First-principles data

| Crystal | Space group | Case | Theory | Result | measured |
|---|---|---|---|---|---|
| YPd2B2C | I4/mmm | - | DFT-r2SCAN | heat of formation -0.55 eV per atom | - |
| AlTlF4 | I4/mcm | - | DFT-r2SCAN | ρ 6.19 g/cm3; energy relative to the most stable decomposition products -22 meV atom⁻¹; E_coh 4.79 eV per atom | AlTlF4 (phase not stated): density 6.1 g/cm³ |
| Al3PdLa3Ge2 | P-62m | - | DFT-PBE | average volume per atom 22.9 Å3/atom | - |
| Cu3SrO4 | Pmmm | - | r2SCAN, for the best-conducting or the mean polarisation | photon energy for an interband contribution of 1 to the imaginary permittivity (light polarized along the best-conducting direction or polarization-averaged) 1.88 eV; lowest plasmon energy (best-conducting or mean polarization) 3.04 eV | - |
| AlAsO4 | I41md | - | DFT-r2SCAN | ρ 5.12 g/cm3; energy relative to the most stable decomposition products 22 meV atom⁻¹; E_coh 5.12 eV per atom | AlAsO4 (P3121): density 3.25 g/cm³ |
| Co2Li3Ge2 | R-3m | no spin | DFT-r2SCAN | calculated band gap 0.00 eV | - |
| cubic SrF2 | Fm-3m | - | DFT-HSE06 | average volume per atom 16.4 Å3/atom | volume 15.54 Å³/atom (diffraction) |
| Bi4Sn2Pt5 | R-3m | - | DFT (LDA) | ρ 13.68 g/cm3; density of states at the Fermi level 0.42 per eV per atom | - |